First-principles data

| crystal | symmetry | expt. | functional | result |
|---|---|---|---|---|
| MgPdIn$_{4}$ | I4/mcm | - | r2SCAN | calculated bandgap energy 0.00 eV |
| ScZnIn$_{2}$ | Ama2 | - | r2SCAN | L* value 84; a* coordinate in CIELAB color space -2; CIELAB b* (+ yellow, − blue) 8; chroma (C*$_{ab}$) 8 |
| BaO (barium monoxide) | Pm$\bar{3}$n | BaO (phase not stated): electron mass = 0.59 m_e (600 K, Hall mobility) | r²SCAN+rVV10 | electron effective mass m* 0.55 mₑ |
| CaPd3O4 | Pm-3n | band gap = 0.25 eV (cubic NaPt3O4-type, ceramic, transport measurements) | HSE06 | calculated E$_{g}$^dir 0.34 eV; bandgap calculated with spin–orbit coupling (SOC) 0.26 eV; calculated direct band gap with SOC 0.26 eV |
| Hf4Ru3Zn | Pmmm | - | r2SCAN | product of resistivity and electron mean free path along the least favourable axis 36.5 ×10⁻¹⁶ Ω m² |
| CaPt$_{2}$ZnGa | I$\bar{4}$m2 | - | r2SCAN | magnitude of the Zn quadrupole coupling constant 1.18 MHz; frequency of the uppermost Zn NQR line 0.354 MHz; zz component of the Ga electric-field-gradient tensor in its principal axis system -0.60 ×10²¹ V/m²; EFG asymmetry (Ga) 0.00; magnitude of the Ga quadrupole coupling constant 2.50 MHz; frequency of the uppermost Ga NQR line 1.25 MHz |
| Rb$_{2}$NaCmBr$_{6}$ | Fm$\bar{3}$m | - | r²SCAN+rVV10 | Bader volume averaged over Rb sites 33.6 Å^3; Bader volume averaged over Na sites 8.6 Å^3; average QTAIM atomic volume of Cm 19.4 Å^3; Bader volume averaged over Br sites 43.2 Å^3 |
| BiHfSnO6 | P42nm | - | r2SCAN | V/N 13.3 A^3/atom |
| Ca$_{8}$Mg$_{2}$Pt | C2/m | - | r2SCAN | real part of the dielectric function at 633 nm -8.0; Im(ε) at 633 nm 5.8 |
| La$_{3}$RhAg | P$\bar{1}$ | - | r2SCAN | mean net atomic charge of La from Bader analysis 1.05 e; mean net atomic charge of Rh from Bader analysis -1.76 e; mean net atomic charge of Ag from Bader analysis -1.39 e |
| FrLaZnSe$_{3}$ | Cmcm | - | r²SCAN+rVV10 | mean net atomic charge of Fr from Bader analysis 0.82 e; mean net atomic charge of La from Bader analysis 1.85 e; mean net atomic charge of Zn from Bader analysis 0.72 e; mean net atomic charge of Se from Bader analysis -1.13 e |
| Ir$_{5}$Pt | P4/mmm | - | r2SCAN | Im ε$_{inter}$ at ħω = 0.5 eV 193; Im ε$_{inter}$ at ħω = 0.75 eV 99; Im ε$_{inter}$ at ħω = 1 eV 58; Im ε$_{inter}$ at ħω = 1.25 eV 43; Im ε$_{inter}$ at ħω = 1.5 eV 37; Im ε$_{inter}$ at ħω = 2 eV 32 |
| ZnVSiO$_{5}$ | P$\bar{1}$ | - | r²SCAN+U | Curie point 22 K; mean-field ordering temperature 57 K; Θ$_{CW}$ 57 K; bandwidth of spin-wave excitations 58 meV; spin stiffness D 30 meV Å²; exchange stiffness constant 0.14 pJ/m |
| RbAlSiO$_{4}$ | P6$_{3}$ | - | r2SCAN | zz component of the Rb electric-field-gradient tensor in its principal axis system -1.02 ×10²¹ V/m²; EFG asymmetry (Rb) 0.00; magnitude of the Rb quadrupole coupling constant 3.29 MHz; frequency of the uppermost Rb NQR line 1.65 MHz; zz component of the Al electric-field-gradient tensor in its principal axis system 0.39 ×10²¹ V/m²; EFG asymmetry (Al) 0.00 |
| Sc$_{4}$CuZnAl$_{2}$ | R$\bar{3}$m | - | r2SCAN | magnitude of the Zn quadrupole coupling constant 1.43 MHz; frequency of the uppermost Zn NQR line 0.428 MHz; zz component of the Al electric-field-gradient tensor in its principal axis system -0.01 ×10²¹ V/m² |
| ordered LiSrAs$_{0.5}$P$_{0.5}$ | P$\bar{6}$m2 | - | HSE06 | calculated bandgap energy 1.97 eV |
| Cs$_{2}$HgI$_{4}$ (cesium tetraiodomercurate(II)) | P2$_{1}$/m | - | r²SCAN+rVV10 | effective mass of holes in the b direction 0.29 mₑ; hole effective mass along a 4.7 mₑ; out-of-plane hole effective mass (⊥ ab) 7.3 mₑ |
| RbKSnSe$_{2}$S | P$\bar{1}$ | - | r²SCAN+rVV10 | formation energy relative to the convex hull 1 meV per atom; cohesive energy per atom 3.36 eV/atom; crystallographic density D$_{x}$ 3.61 g cm⁻³; formation energy E$_{f}$ calculated with spin–orbit coupling (SOC) -1.075 eV/atom |
| Ca$_{7}$Pt$_{2}$Ag$_{2}$ | Imm2 | - | r2SCAN | Im ε$_{inter}$ at ħω = 0.5 eV 58; Im ε$_{inter}$ at ħω = 0.75 eV 39; Im ε$_{inter}$ at ħω = 1 eV 32; Im ε$_{inter}$ at ħω = 1.25 eV 29; Im ε$_{inter}$ at ħω = 1.5 eV 22; Im ε$_{inter}$ at ħω = 2 eV 7.3 |
| Tl4Nd3DyS8 | R-3m | - | r²SCAN+rVV10 | electron effective mass m$_{n}$* (density of states) 1.2 mₑ; conduction-band effective DOS at room temperature 3.3e+19 per cm³; energy separation between the two lowest conduction bands 0.10 eV; effective mass of holes 0.36 mₑ; hole DOS effective mass 0.38 mₑ; effective density of states in the valence band at room temperature 5.8e+18 per cm³ |
| VMo$_{2}$Cr$_{6}$ | C2/m | - | r2SCAN | magnetic moment per atom 0.00 μ_B/atom |
| Ca$_{3}$Ag$_{2}$Ga$_{7}$ | R$\bar{3}$m | - | r2SCAN | E$_{f}$ -0.40 eV/atom |
| La$_{2}$YScO | P4/mmm | - | r²SCAN+rVV10 | n(Sc 3d) per atom summed over filled states 1.5; DOS-weighted average of E − E$_{F}$ over occupied Sc 3d states -1.66 eV; n(O 2p) per atom summed over filled states 4.8; DOS-weighted average of E − E$_{F}$ over occupied O 2p states -5.12 eV |
| Ti2CrNiIr2Al2 | P-4m2 | - | r2SCAN | L* value 76; a* coordinate in CIELAB color space 1; CIELAB b* (+ yellow, − blue) 4; chroma (C*$_{ab}$) 4 |
| LiSr$_{3}$FeO$_{6}$ | R$\bar{3}$c | - | r²SCAN+U | formation energy relative to the convex hull 0.0 meV per atom; crystallographic density D$_{x}$ 4.92 g cm⁻³ |
| LaNi2 | C2/m | - | r2SCAN | mean net atomic charge of La from Bader analysis 1.29 e; mean net atomic charge of Ni from Bader analysis -0.65 e |
| NbVSb$_{4}$ | Cm | - | r2SCAN | bulk modulus B$_{0}$ 86 GPa |
| TiCrIrGa | F$\bar{4}$3m | - | r2SCAN | n(Ga 4s) per atom summed over filled states 1.2; DOS-weighted average of E − E$_{F}$ over occupied Ga 4s states -8.16 eV; n(Ga 4p) per atom summed over filled states 2.6; DOS-weighted average of E − E$_{F}$ over occupied Ga 4p states -4.23 eV |
| TeO$_{3}$ (tellurium trioxide) | P6$_{3}$22 | - | r2SCAN | zz component of the Te electric-field-gradient tensor in its principal axis system -4.92 ×10²¹ V/m²; EFG asymmetry (Te) 0.00; zz component of the O electric-field-gradient tensor in its principal axis system 16.9 ×10²¹ V/m²; EFG asymmetry (O) 0.58; magnitude of the O quadrupole coupling constant 10.5 MHz; frequency of the uppermost O NQR line 2.97 MHz |
| Y$_{2}$Fe$_{5}$B$_{4}$ | Fmmm | - | r2SCAN | density of states at the Fermi energy 0.28 per eV per atom |
| Sc2SeBr2 | R-3m | - | r²SCAN+rVV10 | Im ε$_{inter}$ at ħω = 0.5 eV 8.4; Im ε$_{inter}$ at ħω = 0.75 eV 1.6; Im ε$_{inter}$ at ħω = 1 eV 0.75; Im ε$_{inter}$ at ħω = 1.25 eV 6.1; Im ε$_{inter}$ at ħω = 1.5 eV 8.8; Im ε$_{inter}$ at ħω = 2 eV 8.0 |
| Pr$_{2}$Re$_{3}$B$_{6}$ | C2/c | - | r2SCAN | Drude plasma energy ħΩ_p 2.29 eV; rms band velocity at the Fermi level 2.52 ×10⁵ m/s; figure of merit ρ$_{0λ}$ 25.8 ×10⁻¹⁶ Ω m²; smallest principal plasma frequency 1.82 eV; maximum plasma energy ħω_p 2.80 eV; ρλ product along the best axis 18.3 ×10⁻¹⁶ Ω m² |